* Y2Nb2CSi2 (space group C2/m, no. 12): PET-OMat-S (machine-learned potential) (remark: without LO-TO splitting) top optical phonon 667 cm-1
* In4GaP4Sb (space group Imm2, no. 44): GGA-PBEsol (remark: without LO-TO splitting) top optical phonon 325 cm-1
* Sc4AuAg2Cd (space group R-3m, no. 166): GGA-PBEsol (remark: without LO-TO splitting) top optical phonon 212 cm-1
* Pt3Ni5 (space group I-4m2, no. 119): MACE-MPA-0 (machine-learned potential) (remark: without LO-TO splitting) top optical phonon 231 cm-1
* MoCu3Te4 (space group P-43m, no. 215): HSE (remark: without LO-TO splitting) top optical phonon 251 cm-1
* HfSc2Zn3 (space group P4/mmm, no. 123): HSEsol (remark: without LO-TO splitting) top optical phonon 223 cm-1
* HfZr3SnO10 (space group R3m, no. 160): SevenNet-0 (machine-learned potential) (remark: without LO-TO splitting) top optical phonon 571 cm-1
* Nb4Mo2Co7 (space group R3m, no. 160): MACE-MPA-0 (machine-learned potential) (remark: without LO-TO splitting) top optical phonon 285 cm-1
* RbPtO6I (space group P312, no. 149): r²SCAN (remark: without LO-TO splitting) top optical phonon 670 cm-1
* Ba4YSbO8 (space group Cmmm): MACE-MPA-0 (machine-learned potential) (remark: without LO-TO splitting) top optical phonon 693 cm-1
* zirconium germanate (space group R-3m, no. 166): MACE-MPA-0 (machine-learned potential) (remark: without LO-TO splitting) top optical phonon 557 cm-1; vs measured: ZrGeO4 (I41/a): highest zone-centre phonon = 802 cm⁻¹ (powder, Raman spectroscopy)
* KInS (space group Cmcm, no. 63): GGA-PBEsol (remark: without LO-TO splitting) top optical phonon 273 cm-1
* PuRh3 (space group Pm-3m, no. 221), +1.2% biaxial strain in the (111) plane: PET-OMat-S (machine-learned potential) (remark: without LO-TO splitting) top optical phonon 167 cm-1
* Co7Ag (space group P-6m2, no. 187): EAM (force field) (remark: without LO-TO splitting) top optical phonon 296 cm-1
* MgAg4Sn (space group F-43m, no. 216): PET-OMat-S (machine-learned potential) (remark: without LO-TO splitting) top optical phonon 238 cm-1
* Pb5HgSeTe5 (space group P3m1): PET-OMAD-S (machine-learned potential) (remark: without LO-TO splitting) top optical phonon 121 cm-1
* Ta5Mn4Co (space group P4/mmm, no. 123): MACE-MPA-0 (machine-learned potential) (remark: without LO-TO splitting) top optical phonon 260 cm-1
* Ba2Lu2O5 (space group P4/mmm, no. 123): GGA-PBEsol (remark: without LO-TO splitting) top optical phonon 723 cm-1
* COSe (space group R3m, no. 160), +4.5% biaxial strain in the (10-10) plane, other dimensions held: HSE06+D3 (remark: without LO-TO splitting) top optical phonon 2068 cm-1
* SrCaSn4 (space group P2/m, no. 10): WC (remark: without LO-TO splitting) top optical phonon 172 cm-1
* Mg2NiAg (space group Fm-3m, no. 225): EAM (force field) (remark: without LO-TO splitting) top optical phonon 263 cm-1
* CsCd4Bi3 (space group P4/mmm, no. 123): MACE-MPA-0 (machine-learned potential) (remark: without LO-TO splitting) top optical phonon 107 cm-1
* Sr4OSe3 (space group P4/mmm, no. 123): SevenNet-0 (machine-learned potential) (remark: without LO-TO splitting) top optical phonon 300 cm-1
* B2 HfRu (space group Pm-3m, no. 221), -1.5% uniaxial strain along [111]: PET-MAD-S 1.6 (machine-learned potential) (remark: without LO-TO splitting) top optical phonon 166 cm-1
* BeMg6Te7 (space group R3, no. 146): GGA-PBEsol (remark: without LO-TO splitting) top optical phonon 417 cm-1
* La2Lu2Ge2O (space group I4/mmm, no. 139): SevenNet-0 (machine-learned potential) (remark: without LO-TO splitting) top optical phonon 268 cm-1
* Cu2HfP2 (space group P-3m1, no. 164): r²SCAN (remark: without LO-TO splitting) top optical phonon 360 cm-1
* CdHfF6 (space group P4/mmm, no. 123): SevenNet-0+D3(BJ) (machine-learned potential) (remark: without LO-TO splitting) top optical phonon 621 cm-1
* Zr4MoGa (space group P4/mcc, no. 124): MACE-MPA-0 (machine-learned potential) (remark: without LO-TO splitting) top optical phonon 147 cm-1
* 4H-germanium (space group P63/mmc, no. 194), +3% shear strain between [0001] and [11-20]: optB88-vdW (remark: doubtful: differences from other cells or methods may come from unequal k-meshes, smearings or other settings; without LO-TO splitting) top optical phonon 273 cm-1; vs measured: unstrained Ge (diamond, Fd-3m): highest zone-centre phonon = 300.7 cm⁻¹ (single crystal, 298 K, Raman scattering)
* CoPtFe6 (space group P-6m2, no. 187): GGA-PBEsol (remark: not the ground state; without LO-TO splitting) top optical phonon 299 cm-1
* lithium monoboride (space group P63/mmc, no. 194): MACE-MPA-0 (machine-learned potential) (remark: without LO-TO splitting) top optical phonon 1175 cm-1